According to r2SCAN+D3(BJ), the (11-20) surface of YKS2 (R-3m) (4.1 Å thick film) has a valence band maximum below the vacuum level of 5.56 eV.
According to PBE+D3(BJ), the (100) surface of Bi4AuSn4Cu (C2) (9.9 Å thick film) (remark: doubtful: it includes the strain energy of another functional's geometry) has a surface energy γ of 0.63 J/m^2.
At the rev-vdW-DF2 level, MoWSTe3 (P3m1) shows a unit-cell edge length a of 3.440 Å and a lattice constant c of 13.61 Å.
According to DFT (PBE), the (11-20) surface of ZnGePAs (R3m) (4.0 Å thick film) has a ⟨dNN⟩ of 2.337 Å, a vertical distance between the film's topmost and bottommost nuclei of 2.914 Å and a minimum distance between any two atoms of 2.269 Å.
At the DFT (PBE) level, Al3Ga3P4As2 (Pmm2) shows a unit-cell edge length a of 3.952 Å, a b-axis length of 3.952 Å and a lattice constant c of 16.72 Å.
At the DFT (PBE) level, Ga5AlSb4As2 (C2) shows an atomic volume of 27.8 A^3/atom.
At the r2SCAN+rVV10 level, a freestanding sheet of 2H-WS2 (5-layer-thick film) shows a CBM depth below vacuum of 4.08 eV. Experiment gives WS2 (R3m) an electron affinity of 3.62 eV (film, 1 layer, inverse photoemission with UPS).
At the r2SCAN meta-GGA level, the neutral point defect V_Co in CoThSi3 (I4mm) (25-atom supercell) shows an avg. 1NN radial relaxation around the defect (+ outward, − inward) of -0.015 Å and a displacement d_max of the most displaced host atom of 0.042 Å.
According to PET-MAD-S 1.6 (machine-learned potential), the point defect Lu_Zr in PbFCl-type ZrOS (1/8 substitution) has an energy of substitution of 0.10 eV.
At the DFT (PBE) level, the (001) surface of ZrOSe (P2_13) (5.8 Å thick film) shows a valence band maximum below the vacuum level of 5.28 eV.
According to DFT-LDA, the (100) surface of Ni2LuB2C (I4/mmm) (3.4 Å thick film) has an electronic DOS in a window of about ±0.2 eV centered on the Fermi energy of 0.500 states/eV per atom.
According to DFT (PBEsol), the neutral point defect Zr_Sn in SnAlZr6 (Pm-3) (vs. pure elements, 32 atoms/cell) (remark: doubtful) has a formation energy E_f of 1.55 eV.